DFT results

formula & symmetry & system & expt. & functional & result \\
\hline
SmRu4Sn6 & I-42m & 119Sn Mössbauer parameters & - & DFT-r2SCAN & average Mössbauer isomer shift (IS) referenced to CaSnO3 or SnO2 1.88 mm/s \\
SrMgCo(PO4)2 & P-1 & - & - & r2SCAN+U & number of electrons in occupied 3d states per Co atom 7.2; centre of gravity of the occupied Co 3d states with respect to the top of the valence band -2.20 eV; number of electrons in occupied 3p states per P atom 1.0; centre of gravity of the occupied P 3p states with respect to the top of the valence band -5.59 eV; number of electrons in occupied 2p states per O atom 5.1; centre of gravity of the occupied O 2p states with respect to the top of the valence band -3.34 eV \\
C6H16I4N2Pb & P2_1/c & - & - & r2SCAN+rVV10 & elastic stiffness C46 -3.2 GPa \\
Eu2VSbO7 & Ima2 & - & - & DFT-r2SCAN & (ρλ)_max (worst transport axis) 131 ×10⁻¹⁶ Ω m²; degree of spin polarization of the current 100 % \\
CsTlMoBr6 & P-31c & - & - & r2SCAN+U+rVV10 & saturation magnetization 0.065 T \\
Ca2Ag2In & Immm & - & - & DFT-r2SCAN & NN Ag–Ag separation 2.75 Å; first-neighbor distance r(Ag–In) 2.85 Å; first-neighbor distance r(Ca–Ag) 3.14 Å \\
Ba3GeS5 & Pnma & - & - & r2SCAN+rVV10 & incompressibility 44 GPa \\
RbMn(CN)3 & P21/c & - & - & DFT-HSE06 & computed Eg 2.07 eV \\
YScAg2 & P4/mmm & - & - & DFT-r2SCAN & average Bader volume per Y atom 17.2 Å³; average Bader volume per Sc atom 12.2 Å³; average Bader volume per Ag atom 28.9 Å³ \\
C8H12O4 & P-1 & - & - & r2SCAN+rVV10 shifted to the HSE06 gap & refractive index n for 589 nm light polarised at 37° to the c axis 1.55; refractive index at 589 nm in a direction 37° from the a axis 1.59; refractive index at 589 nm in a direction 48° from the b axis 1.65 \\
Y6Mg23Zn & Fm-3m & - & - & DFT-r2SCAN & colour parameter L* 85; a* coordinate in CIELAB color space 0.00; CIELAB b* -1; C* (CIELAB color) 1 \\
SrPt2ZnAl & I-4m2 & - & - & DFT-r2SCAN & shear modulus 28.1 GPa; tensile modulus 77.1 GPa; Poisson ratio (ν) 0.37; theoretical density 9.59 g/cm3; hydrostatic bulk modulus 98.2 GPa; elastic anisotropy index Aᵁ 0.39 \\
CeRu4B4 & I41/acd & - & - & DFT-r2SCAN & g(EF) 0.13 per eV per atom \\
Ce2C2Cl & C2/c & - & - & DFT-r2SCAN & average Bader volume per Ce atom 21.0 Å³; average Bader volume per C atom 14.0 Å³; average Bader volume per Cl atom 28.3 Å³ \\
InSnSe2 & R-3m & - & - & r2SCAN+rVV10 & absorptive part of the interband relative permittivity at 3 eV 25; absorptive part of the interband relative permittivity at 5 eV 6.0 \\
Nb5Mo4Zn & P4/mmm & - & - & DFT-r2SCAN & elastic stiffness C11 349 GPa; elastic stiffness C12 149 GPa; elastic stiffness C13 137 GPa; elastic stiffness C33 326 GPa; elastic stiffness C44 59.5 GPa; elastic stiffness C66 65.2 GPa \\
Ti2VZn & P4/mmm & - & - & DFT-r2SCAN & EFG Vzz (Ti) -0.03 ×10²¹ V/m²; EFG Vzz (V) 3.13 ×10²¹ V/m²; EFG asymmetry (V) 0.00; magnitude of e²qQ/h at the V site 3.93 MHz; highest NQR transition frequency for V 0.843 MHz; EFG Vzz (Zn) -1.52 ×10²¹ V/m² \\
Ba2AgPuO6 & I4/m & - & - & DFT-r2SCAN & electron effective mass in the ab plane 7.8 m₀; effective mass of electrons along the crystallographic c axis 14 m₀ \\
Ti2Rh6H & Fm-3m & - & - & DFT-r2SCAN & Ti 3d projected DOS at the Fermi level (states/eV per Ti atom) 0.42; Rh 4d projected DOS at the Fermi level (states/eV per Rh atom) 0.49; H 1s projected DOS at the Fermi level (states/eV per H atom) 0.016 \\
potassium hexafluoroplatinate(V) & R-3 & - & - & DFT-r2SCAN & absorptive part of the interband relative permittivity at 3 eV 1.1; absorptive part of the interband relative permittivity at 5 eV 0.00 \\
Cr4PtGa17 & F-43m & - & Cr4PtGa17 (rhombohedral half-Heusler-type with breathing pyrochlore Cr lattice, R3m): saturation moment per atom = 0.04273 μB (2 K, VSM magnetisation) & DFT-r2SCAN & net spin moment 0.00 μB/atom \\
Sr2Au2Zn3 & C2/m & - & - & DFT-r2SCAN & reflectance at a wavelength of 450 nm 61 %; reflectance at a wavelength of 550 nm 61 %; reflectance at a wavelength of 633 nm 63 %; reflectance at a wavelength of 650 nm 63 % \\
Pt5TlP & P4/mmm & - & - & DFT-r2SCAN & colour parameter L* 81; a* coordinate in CIELAB color space -2; CIELAB b* 1; C* (CIELAB color) 2 \\
Ba3NiSb2O9 & P6_3/mmc & - & - & r2SCAN+U & number of electrons in occupied 5p states per Ba atom 5.9; centre of gravity of the occupied Ba 5p states with respect to the top of the valence band -10.45 eV; number of electrons in occupied 3d states per Ni atom 8.2; centre of gravity of the occupied Ni 3d states with respect to the top of the valence band -2.29 eV; number of electrons in occupied 5s states per Sb atom 0.7; centre of gravity of the occupied Sb 5s states with respect to the top of the valence band -7.59 eV \\
Sc4B3C4 & Cmmm & - & - & DFT-r2SCAN & wavelength at the reflectance minimum 460 nm; reflectivity at the dip wavelength 30 % \\
C12H12Br2N2Zn & P-1 & - & - & r2SCAN + spin-orbit coupling & spin-splitting energy ΔE (VB) 0.00 meV; k-linear spin-splitting coefficient of the valence band 0.00 eV Å; spin-orbit-induced spin splitting in the conduction band 0.00 meV; CB spin-splitting coefficient α 0.00 eV Å \\
Ni2Si(P2O7)2 & C2/c & - & - & r2SCAN+U & number of electrons in occupied 2p states per O atom 5.1; centre of gravity of the occupied O 2p states with respect to the top of the valence band -3.52 eV \\
CuAgGa & C2/m & - & - & DFT-r2SCAN & incompressibility 107 GPa \\
AgVO(AsO4) & P2_1/c & - & - & DFT-HSE06 & largest magnitude of the magnetisation integrated over one V-centred atomic sphere 0.74 Bohr magnetons \\
Nb4AlC3 & P63/mmc & - & - & DFT-r2SCAN & (ρλ)_max (worst transport axis) 36.7 ×10⁻¹⁶ Ω m² \\
PdIn10S10 & Pbam & - & - & r2SCAN+rVV10 & computed Eg 0.12 eV \\
Ba5Rh2Zn5 & C2/m & - & - & DFT-r2SCAN & elastic stiffness C11 39.9 GPa; elastic stiffness C12 23.8 GPa; elastic stiffness C13 10.9 GPa; elastic stiffness C22 42.8 GPa; elastic stiffness C23 15.9 GPa; elastic stiffness C33 42.7 GPa \\